Calculated properties

| Crystal | Space group | System | measured | Functional | Result |
|---|---|---|---|---|---|
| zinc blende magnesium telluride | - | - | a = 6.42 Å (zincblende); MgTe (wurtzite, P63mc): density 3.85 g/cm³ | DFT-PBEsol | density 3.785 g/cm³; mean distance to the nearest neighbour 2.787 Å; lattice constant a 6.436 Å; mean distance from the Mg site to its 4 nearest neighbours 2.787 Å |
| L12 AgPt₃ | Pm3̄m, No. 221 | - | a = 3.89 Å (L1_2) | DFT-PBE | density 18.04 g/cm³; mean distance to the nearest neighbour 2.826 Å; lattice constant a 3.996 Å; mean distance from the Ag site to its 12 nearest neighbours 2.826 Å |
| V6SnGe | Pm-3 | +3% biaxial strain in the (001) plane | - | DFT-PBE | density 6.918 g/cm³; mean distance to the nearest neighbour 2.437 Å; shortest distance from V to its first shell of neighbours 2.275 Å; longest distance from V to its first shell of neighbours 3.069 Å; strain normal to the (001) plane -2.472 % |
| anatase-type zirconium(IV) oxide | I4₁/amd, No. 141 | - | ZrO2 (phase not stated): density 6.1 g/cm³ (structural zirconia ceramic) | DFT-PBEsol | density 4.806 g/cm³; mean distance to the nearest neighbour 2.065 Å; lattice constant a 3.999 Å; lattice constant c 10.65 Å; mean distance from the Zr site to its 6 nearest neighbours 2.092 Å |
| Hf₃Si₃N₈ | P6̄, No. 174 | - | - | DFT-PBEsol | density 6.431 g/cm³; mean distance to the nearest neighbour 1.832 Å; lattice constant a 8.323 Å; lattice constant c 3.150 Å; mean distance from the Hf site to its 4 nearest neighbours 2.021 Å |
| Sr₂HfSnO₆ | I4/m, No. 87 | - | - | DFT-PBE | density 6.822 g/cm³; mean distance to the nearest neighbour 2.190 Å; lattice constant a 5.771 Å; lattice constant c 8.311 Å; mean distance from the Hf site to its 6 nearest neighbours 2.084 Å |
| Rb4PF | P-6m2 | - | - | DFT-PBEsol | density 3.357 g/cm³; mean distance to the nearest neighbour 3.276 Å; lattice constant a 5.509 Å; lattice constant c 7.374 Å; mean distance from the F site to its 3 nearest neighbours 3.181 Å |
| ordered In₀.₅Ga₁.₅NSb | R3m, No. 160 | - | - | DFT-PBE | density 5.789 g/cm³; mean distance to the nearest neighbour 2.279 Å; lattice constant a 3.859 Å; lattice constant c 39.73 Å; mean distance from the N site to its 4 nearest neighbours 2.235 Å |
| Sr₃EuSi₈ | R32, No. 155 | - | - | DFT-PBE | density 3.815 g/cm³; mean distance to the nearest neighbour 2.671 Å; lattice constant a 9.224 Å; lattice constant c 11.33 Å; mean distance from the Eu site to its 8 nearest neighbours 3.252 Å |
| CsCl-type MgSc | - | -1% uniaxial deformation along [110] | - | DFT-r2SCAN | density 2.480 g/cm³; mean distance to the nearest neighbour 3.105 Å; shortest distance from Sc to its first shell of neighbours 3.105 Å; longest distance from Sc to its first shell of neighbours 3.118 Å; mean transverse strain 0.279 % |
| AuAlSSe | R3m, No. 160 | - | - | PBE+D3(BJ) | density 5.983 g/cm³; mean distance to the nearest neighbour 2.337 Å; lattice constant a 4.104 Å; lattice constant c 19.12 Å |
| ordered ZrGe₀.₅Si₀.₅O₄ | Cmm2, No. 35 | - | - | DFT-PBEsol | density 5.374 g/cm³; mean distance to the nearest neighbour 1.874 Å; lattice constant a 6.435 Å; lattice constant b 6.483 Å; lattice constant c 6.091 Å; mean distance from the Zr site to its 6 nearest neighbours 2.080 Å |
| Al2NbC3 | Immm | - | - | DFT-PBE | density 4.886 g/cm³; mean distance to the nearest neighbour 2.154 Å; lattice constant a 3.093 Å; lattice constant b 4.445 Å; lattice constant c 9.042 Å; mean distance from the Al site to its 6 nearest neighbours 2.174 Å |
| In₃Ga₂AlSb₆ | Cm, No. 8 | - | - | DFT-r2SCAN | density 5.364 g/cm³; mean distance to the nearest neighbour 2.706 Å; lattice constant a 16.66 Å; lattice constant b 4.474 Å; lattice constant c 10.72 Å; β of the conventional cell 105.9 ° |
| Al4Ga4Sb5As3 | P3m1 | - | - | DFT-PBE | density 4.583 g/cm³; mean distance to the nearest neighbour 2.578 Å; lattice constant a 4.262 Å; lattice constant c 28.10 Å; mean distance from the Ga site to its 4 nearest neighbours 2.621 Å |
| RuRhNi | I4mm, No. 107 | - | - | DFT-PBEsol | density 11.63 g/cm³; mean distance to the nearest neighbour 2.565 Å; lattice constant a 2.639 Å; mean distance from the Rh site to its 12 nearest neighbours 2.621 Å |
| ordered Ga₀.₅In₀.₅P | P3m1, No. 156 | - | - | DFT (LDA) | density 4.627 g/cm³; mean distance to the nearest neighbour 2.399 Å; lattice constant a 3.950 Å; lattice constant c 13.09 Å; mean distance from the In site to its 4 nearest neighbours 2.482 Å |
| NiAs-type zirconium monotelluride | P6₃/mmc, No. 194 | - | a = 3.953, c = 6.647 Å (NiAs type) | DFT-PBEsol | density 7.898 g/cm³; mean distance to the nearest neighbour 2.892 Å; lattice constant a 3.677 Å; lattice constant c 7.857 Å; shortest distance from Zr to another atom 2.892 Å |
| LiLaP2O7 | I-4m2 | - | - | DFT (LDA) | density 4.726 g/cm³; mean distance to the nearest neighbour 1.783 Å; lattice constant a 3.330 Å; lattice constant c 20.27 Å; mean distance from the P site to its 5 nearest neighbours 1.692 Å |
| ScY₂N₃ | P3̄m1, No. 164 | - | - | DFT-PBEsol | density 5.529 g/cm³; mean distance to the nearest neighbour 2.352 Å; lattice constant a 3.348 Å; lattice constant c 8.193 Å; mean distance from the Sc site to its 6 nearest neighbours 2.310 Å |
| Ta₂WCN₂ | Amm2, No. 38 | - | - | DFT (LDA) | density 14.72 g/cm³; mean distance to the nearest neighbour 2.043 Å; lattice constant a 2.860 Å; lattice constant b 9.048 Å; lattice constant c 5.107 Å; mean distance from the W site to its 3 nearest neighbours 1.992 Å |
| AlCo | R3̄m, No. 166 | - | AlCo (B2, Pm-3m): density 6.14 g/cm³ (from lattice parameters) | DFT-PBEsol | density 5.968 g/cm³; mean distance to the nearest neighbour 2.465 Å; lattice constant a 2.683 Å; lattice constant c 11.51 Å; mean distance from the Co site to its 12 nearest neighbours 2.574 Å |
| Al₃Pt₂ | R3̄m, No. 166 | - | Al3Pt2 (phase not stated): density 9.862 g/cm³ (phase stable below 1794 K, X-ray) | DFT-PBE | density 9.882 g/cm³; mean distance to the nearest neighbour 2.582 Å; lattice constant a 2.937 Å; lattice constant c 31.79 Å; mean distance from the Pt site to its 12 nearest neighbours 2.838 Å |
| B₂AlSb₃ | I4̄m2, No. 119 | - | - | DFT-PBEsol | density 5.355 g/cm³; mean distance to the nearest neighbour 2.364 Å; lattice constant a 3.885 Å; lattice constant c 17.01 Å; mean distance from the B site to its 4 nearest neighbours 2.318 Å |
| WRuO₄ | P4̄2₁m, No. 113 | - | - | DFT-PBE | density 8.722 g/cm³; mean distance to the nearest neighbour 1.951 Å; lattice constant a 4.804 Å; lattice constant c 5.755 Å; mean distance from the Ru site to its 6 nearest neighbours 2.030 Å |
| Ba₂FeNiO₆ | P4/mmm, No. 123 | - | - | DFT-PBE | density 6.408 g/cm³; mean distance to the nearest neighbour 2.119 Å; lattice constant a 3.960 Å; lattice constant c 8.019 Å; mean distance from the Fe site to its 6 nearest neighbours 1.951 Å |
| sodium tetraiodoindate | P3m1, No. 156 | - | - | PBE+D3(BJ) | density 5.157 g/cm³; mean distance to the nearest neighbour 3.091 Å; lattice constant a 4.328 Å; lattice constant c 12.81 Å; mean distance from the I site to its first shell of neighbours 3.211 Å |
| Sr₂HfFeO₆ | Fm3̄m, No. 225 | (001) biaxial strain, ε = -0.8% | - | DFT-r2SCAN | density 7.049 g/cm³; mean distance to the nearest neighbour 2.062 Å; shortest distance from Fe to its first shell of neighbours 1.864 Å; longest distance from Fe to its first shell of neighbours 1.884 Å; strain normal to the (001) plane 0.345 % |
| Sn₂SbVO₆ | Pmm2, No. 25 | - | - | DFT-PBEsol | density 5.947 g/cm³; mean distance to the nearest neighbour 1.976 Å; lattice constant a 3.834 Å; lattice constant b 5.629 Å; lattice constant c 6.548 Å; mean distance from the V site to its 4 nearest neighbours 1.857 Å |
| Cd₂SrIrO₆ | Fm3̄m, No. 225 | - | - | DFT-PBEsol | density 6.785 g/cm³; mean distance to the nearest neighbour 2.137 Å; lattice constant a 8.378 Å; mean distance from the Cd site to its 12 nearest neighbours 2.970 Å |
| V₃Fe₃Ga₂C₂ | P4̄m2, No. 115 | - | - | DFT-PBE | density 6.849 g/cm³; mean distance to the nearest neighbour 2.087 Å; lattice constant a 3.889 Å; lattice constant c 7.754 Å; mean distance from the V site to its 2 nearest neighbours 1.957 Å |
| orthorhombic perovskite barium zirconium trisulfide | - | - | a = 7.056, b = 9.962, c = 6.996 Å (distorted perovskite (GdFeO3 type), single crystal, 100 K, Pnma setting, single-crystal X-ray diffraction, on the paper's own axes) | DFT-r2SCAN | density 4.352 g/cm³; mean distance to the nearest neighbour 2.659 Å; lattice constant a 8.799 Å; lattice constant b 3.900 Å; lattice constant c 14.44 Å; mean distance from the S site to its first shell of neighbours 2.590 Å |